- CoAl3 (space group Pm-3m), -2.4% uniaxial strain along [111]: DFT (PBEsol) (remark: without LO-TO splitting) highest optical phonon frequency at Γ 428 1/cm
- B3PAs2 (space group Imm2), +2.4% biaxial strain in the (100) plane: rev-vdW-DF2 (remark: without LO-TO splitting) highest optical phonon frequency at Γ 710 1/cm
- SnGe (space group F-43m): DFT (PBEsol) (remark: without LO-TO splitting) highest optical phonon frequency at Γ 226 1/cm
- NbV (space group Cmmm), biaxially strained by +2.4% in the (010) plane, cell otherwise fixed: MACE-MPA-0 (machine-learned potential) (remark: without LO-TO splitting) highest optical phonon frequency at Γ 170 1/cm
- Li2PbGa (space group P4/mmm): PET-OMAD-S (machine-learned potential) (remark: without LO-TO splitting) highest optical phonon frequency at Γ 346 1/cm
- Hg3SSeTe (space group P3m1): DFT (PBEsol) (remark: without LO-TO splitting) highest optical phonon frequency at Γ 258 1/cm
- Bi2O2Se (space group I4/mmm), -1.5% uniaxial deformation along [001]: PET-OMAD-S (machine-learned potential) (remark: without LO-TO splitting) highest optical phonon frequency at Γ 415 1/cm
- Fe2Pd3Ag3 (space group P4mm): SevenNet-l3i5 (machine-learned potential) (remark: without LO-TO splitting) highest optical phonon frequency at Γ 205 1/cm
- HfCo6Ge3Si3 (space group P-6m2): PET-OMat-S (machine-learned potential) (remark: without LO-TO splitting) highest optical phonon frequency at Γ 443 1/cm
- HfTiO4 (space group I4_1/amd): DFT (PBEsol) (remark: without LO-TO splitting) highest optical phonon frequency at Γ 915 1/cm
- K4ZnP2 (space group R-3m), +1.5% biaxial strain in the (0001) plane: DFT (PBEsol) (remark: without LO-TO splitting) highest optical phonon frequency at Γ 413 1/cm [observed: unstrained K4ZnP2 (R-3m): highest zone-centre phonon = 415 cm⁻¹ (powder, far-infrared absorption)]
- LiAg3Cl4 (space group C2/m): GFN1-xTB (tight binding) (remark: doubtful: it relaxed to a cell whose proportions differ from the given one's by over 8%; without LO-TO splitting) highest optical phonon frequency at Γ 286 1/cm
- LiGaO2 (space group P6_3/mmc): DFT-LDA (remark: without LO-TO splitting) highest optical phonon frequency at Γ 971 1/cm
- cubic Li2S: MACE-MPA-0 (machine-learned potential) (remark: without LO-TO splitting) highest optical phonon frequency at Γ 350 1/cm [observed: highest zone-centre phonon = 373 cm⁻¹ (powder, Raman spectroscopy)]
- Sn5Pb4Si (space group R3m): SevenNet-l3i5 (machine-learned potential) (remark: doubtful: it relaxed to a cell whose proportions differ from the given one's by over 8%; without LO-TO splitting) highest optical phonon frequency at Γ 287 1/cm
- Ga5AlN6 (space group P31m), +1.5% isotropic strain within the (0001) plane: r2SCAN meta-GGA (remark: without LO-TO splitting) highest optical phonon frequency at Γ 696 1/cm
- MgI2 (space group R-3m), -1.6% isotropic strain within the (0001) plane: PBE+D4 (remark: without LO-TO splitting) highest optical phonon frequency at Γ 276 1/cm
- SiGe (space group P2_1/m), -2.4% isotropic strain within the (001) plane: CHGNet 0.3.0 (machine-learned potential) (remark: without LO-TO splitting) highest optical phonon frequency at Γ 458 1/cm [observed: Si0.5Ge0.5 (diamond-type random alloy, Fd-3m): highest zone-centre phonon = 490 cm⁻¹ (film, 300 K, Raman scattering)]
- RbLiTa2O6 (space group P4/mmm): DFT (PBEsol) (remark: without LO-TO splitting) highest optical phonon frequency at Γ 896 1/cm
- TaNb2C3 (space group C2/m): PET-OMat-S (machine-learned potential) (remark: without LO-TO splitting) highest optical phonon frequency at Γ 702 1/cm
- GeSi3 (space group P2/m), +0.8% isotropic strain within the (001) plane: Tersoff (force field) (remark: without LO-TO splitting) highest optical phonon frequency at Γ 522 1/cm [observed: Si0.75Ge0.25 (diamond-type random alloy, Fd-3m): highest zone-centre phonon = 502 cm⁻¹ (film, 300 K, Raman scattering)]
- fluorite-type CoSi2 (space group Fm-3m), +1.6% biaxial strain in the (001) plane, other dimensions held: PET-MAD-S 1.6 (machine-learned potential) (remark: without LO-TO splitting) highest optical phonon frequency at Γ 296 1/cm
- Al5GaN6 (space group P31m), -4.5% uniaxial deformation along [0001]: DFT (PBEsol) (remark: without LO-TO splitting) highest optical phonon frequency at Γ 743 1/cm
- In4GaP5 (space group R3m): PET-MAD-S 1.6 (machine-learned potential) (remark: without LO-TO splitting) highest optical phonon frequency at Γ 364 1/cm
- NbCoTe2, freestanding sheet, -2% equibiaxial in-plane strain: DFT (PBEsol) (remark: without LO-TO splitting) highest optical phonon frequency at Γ 309 1/cm
- YBiAl2O6 (space group R32): MACE-MPA-0 (machine-learned potential) (remark: without LO-TO splitting) highest optical phonon frequency at Γ 721 1/cm
- K3Cl2Br (space group Immm): DFT (PBE) (remark: without LO-TO splitting) highest optical phonon frequency at Γ 135 1/cm
- RuIr (space group P4/mmm): MACE-MPA-0 (machine-learned potential) (remark: without LO-TO splitting) highest optical phonon frequency at Γ 139 1/cm
- MoFe2Al (space group Fm-3m): DFT (PBE) (remark: not the ground state; without LO-TO splitting) highest optical phonon frequency at Γ 342 1/cm
- MgZnO2 (space group Pmc2_1): DFT (PBEsol) (remark: without LO-TO splitting) highest optical phonon frequency at Γ 549 1/cm
- TaW (space group Cmmm): CHGNet 0.3.0 (machine-learned potential) (remark: without LO-TO splitting) highest optical phonon frequency at Γ 88 1/cm
- Ni2Si (space group Fm-3m): DFT (PBE) (remark: without LO-TO splitting) highest optical phonon frequency at Γ 385 1/cm